Computed values

Q: What does PET-OMat-S (machine-learned potential) give for Na2Mn2AsSb (No. 99) (uniaxial strain ε = -2.4% along [110]) (remark: doubtful: it relaxed to a cell whose proportions differ from the given one's by over 8%)?
A: The mean atomic volume is 20 Å^3/atom.

Q: What does DFT (PBEsol) give for Ni3Sn2Sb2 (No. 8) ((001) plane strained biaxially by -0.8%)?
A: The mean atomic volume is 18 Å^3/atom.

Task: estimate the MEAM (force field) result for FeCo9 (No. 187) (uniaxial strain ε = +3% along [1-100]).
Answer: mean atomic volume 11 Å^3/atom

Q: What does DFT (PBEsol) give for GeZrN2 (No. 187)?
A: The mean atomic volume is 12 Å^3/atom.

Task: estimate the GFN1-xTB (tight binding) result for W3ReS2Se6 (Pm) (+1% biaxial strain in the (001) plane).
Answer: mean atomic volume 19 Å^3/atom

Task: estimate the PET-MAD-S 1.6+D3(BJ) (machine-learned potential) result for Cd3Hg2S3Se2 (No. 160).
Answer: mean atomic volume 27 Å^3/atom

Q: What does DFT (PBEsol) give for TlCl (No. 63) ((100) plane strained biaxially by +0.5%)?
A: The mean atomic volume is 29 Å^3/atom.
As measured, unstrained TlCl (Pm-3m) has a volume of 29.68 Å³/atom (diffraction).

Task: estimate the DFT (PBEsol) result for KLiSnN2 (P-4m2).
Answer: mean atomic volume 17 Å^3/atom